Calculated properties

chalcopyrite As2MgSi(110) surface, 8.4 Å film
functional: HSEsol
calculated band gap: 1.53 eV
experimental value: bulk As2MgSi (I-42d): band gap 1.83 eV

CuNi2Sn(001) surface (space group No. 63), 4.3 Å film
functional: DFT (PBE)
calculated band gap: 0.00 eV

ordered GeS0.25Se0.5Te0.25 (space group No. 6), Sb replacing Se (site 2 of 2), 12.5% Sb
functional: rev-vdW-DF2
mean distance from the doped site to its 3 nearest neighbours: 2.767 Å
change in volume per atom: -0.137 %

ordered Sc0.25In0.75N (space group No. 221)
functional: DFT (PBEsol)
lattice constant a: 4.604 Å

CaCN2 (space group R-3m)
functional: GLLB-SC
calculated smallest direct gap: 7.367 eV

HfSeTe (space group No. 156), As replacing Se, 1 in 9
functional: PBE+D3(BJ)
lattice constant a: 3.786 Å
lattice constant c: 6.365 Å
mean distance from the doped site to its 3 nearest neighbours: 2.617 Å
change in volume per atom: -0.448 %

Ni2Si (space group No. 69)
functional: DFT (PBEsol)
calculated band gap: 0.00 eV
experimental value: Ni2Si (Pnma): band gap 0 eV (metallic, no gap)

zinc-blende SeZn(110) surface (space group No. 216), 10.0 Å film
functional: DFT (PBE)
calculated band gap: 1.92 eV
experimental value: bulk SeZn (F-43m): band gap 2.6 eV (0 K)